Computed values

Mg1 O3 Zn2 [Immm] / HSE06 / calculated VBM–CBM gap: 3.38 eV; vs observed: Mg1 O3 Zn2 (alloy, P63mc): band gap = 3.99 eV (film, optical transmission)
Ni1 Y1 Zn4 [P-6m2] / r²SCAN / unit cell dimension a: 5.128 Å / cell parameter along the c axis: 4.150 Å / mass per unit volume: 7.188 g cm⁻³ / average distance from each atom to its closest neighbor: 2.598 Å
As1 Bi3 Nb3 Ta1 [Pmm2], +2.4% [010] uniaxial strain, lateral dimensions fixed / MACE-MPA-0 (machine-learned potential) / softest optical mode frequency at q = 0 (negative if unstable): 29.52 cm⁻¹
ordered Ge0.5Si0.5O2 [Cmmm] / GGA-PBEsol / enthalpy of formation: -2.24 eV per atom
C15 NbCo2 [Fd-3m], under biaxial strain of +3% in the (001) plane, other dimensions fixed / r²SCAN (remark: without LO-TO splitting) / highest optical phonon frequency at Γ: 313 cm⁻¹
Ta2Si [P-3m1] / r²SCAN / softest optical mode frequency at q = 0 (negative if unstable): 117.6 cm⁻¹
C1 Ti2 [P4_2/mnm] / MS-B86bl / mean atomic volume: 13.3 Å³ per atom
Ba2 Br6 Rb1 Tl1 [R3] / r²SCAN / CBM effective mass: 1.18 m₀
Pb2CdSn3Se6 [C2/m] / MACE-MPA-0 (machine-learned potential) (remark: without LO-TO splitting) / highest optical phonon frequency at Γ: 145 cm⁻¹
Se5 Sn1 Te1 W2 [Cm] / rVV10 / mean atomic volume: 24.7 Å³ per atom
Mg2 Si1 [Fm-3m], (111) biaxial strain, ε = +1% / HSE06 / calculated smallest valence-to-conduction band gap at the same k-point: 2.434 eV; vs observed: unstrained Mg2 Si1 (Fm-3m): smallest direct gap = 2.17 eV (roughly, at 77 K, by reflectivity)
W4Nb3 [R-3m] / GGA-PBEsol / softest optical mode frequency at q = 0 (negative if unstable): 133.5 cm⁻¹ / ρab (phonon-limited, 300 K): 4.216 μΩ-cm / phonon contribution to the c-axis resistivity at room temperature: 4.508 μΩ-cm / total EPC strength λ: 0.197 / mean free path of electrons at room temperature: 21.45 nm
ordered HgS0.5Se0.5 [P-4m2], with the lattice vectors of Cd2SSe / PET-MAD-S 1.6 (machine-learned potential) (remark: without LO-TO splitting) / highest optical phonon frequency at Γ: 250 cm⁻¹
In2 S1 [P-3m1] / HSE06 / softest optical mode frequency at q = 0 (negative if unstable): 74.99 cm⁻¹
Au1 C2 Rb1 [P4_2/mmc] / TPSS / calculated VBM–CBM gap: 2.31 eV
Cu1 In1 [Pmma] / r²SCAN / mass per unit volume: 8.626 g cm⁻³ / average distance from each atom to its closest neighbor: 2.701 Å / unit cell dimension a: 4.359 Å / b-axis length: 3.143 Å / cell parameter along the c axis: 5.013 Å / ⟨d⟩ from the In site to its 12 NNs: 2.935 Å
Cd6 Se5 Te1 [P31m] / PET-MAD-S 1.6 (machine-learned potential) / speed of sound (shear waves, polycrystal): 1.583 km/s / Debye temperature from elastic constants: 171.1 K
NaCuC2 [P4/mmm], -1% uniaxial strain along [100] / r2SCAN+D4 (remark: doubtful) / one-third of the trace of the high-frequency dielectric tensor: 4.646 / mean long-wavelength refractive index: 2.155
Ca2PdZn2 [C2/m] / AM05 / mean atomic volume: 21.2 Å³ per atom
Ba1 P2 Zr1 [R-3m] / r²SCAN / mean atomic volume: 25.0 Å³ per atom
Co1 Ti1 W2 [Imm2] / optB88-vdW / total magnetic moment per atom: 0.30 μB per atom
ordered In0.75Al0.25P [P-4m2] / PET-OMat-S (machine-learned potential) / directionally averaged lattice thermal conductivity κL at room temperature: 30.10 W m-1 K-1 / 300 K lattice thermal conductivity (LTC) transverse to the c axis: 34.22 W m-1 K-1 / phonon thermal conductivity along the c-axis at room temperature: 21.87 W m-1 K-1 / direction-averaged lattice contribution to the thermal conductivity at room temperature with every element isotopically pure: 30.20 W m-1 K-1
InGa2AlAsP3 [Cm] / r²SCAN / frequency of the highest optical mode at Γ in the computed cell: 411.6 cm⁻¹ / mixing energy relative to InGa2AlP4 and InGa2AlAs4 in the P-42m structure: 5.360 meV/atom
NiAs-type MgSe [P6_3/mmc], (0001) biaxial strain, ε = -0.75% / HSE12 / calculated smallest valence-to-conduction band gap at the same k-point: 3.857 eV / strain-induced change in total energy: 1.196 meV/atom / average in-plane stress (tensile positive): -1.234 GPa; vs observed: unstrained MgSe (zinc blende, F-43m): band gap = 4.05 eV (300 K)
Se1 Sn1 Te3 Ti1 [P3m1] / r²SCAN / mean density of states in a window of roughly ±0.2 eV centred on EF: 0.534 states/eV per atom
wurtzite ZnTe [P6_3mc], +1.12% [1-100]/[11-20] shear strain / r²SCAN / average distance from each atom to its closest neighbor: 2.643 Å / minimum first-shell coordination distance d_min of Te: 2.643 Å / d_max from Te to its first coordination shell: 2.651 Å
Cr1 Li1 Se2 [R3m] / HSE12s / mean atomic volume: 20.1 Å³ per atom
B3 C1 Mo6 [Amm2] / MS-B86bl / enthalpy of formation: -0.17 eV per atom
fluorite-type CoSi2, [111] axis strained uniaxially by -2% / r²SCAN / calculated VBM–CBM gap: 0.00 eV
Ba1 Cd1 Cu2 P2 [P-3m1], with the lattice vectors of BaMgCu2P2 / r²SCAN / average distance from each atom to its closest neighbor: 2.570 Å / ⟨d⟩ from the Cd site to its 12 NNs: 2.843 Å
Hf2 In1 Mg1 [Fm-3m] / HSE06 / calculated VBM–CBM gap: 0.00 eV
PdSnF6 [R-3] / r²SCAN / softest optical mode frequency at q = 0 (negative if unstable): -51.96 cm⁻¹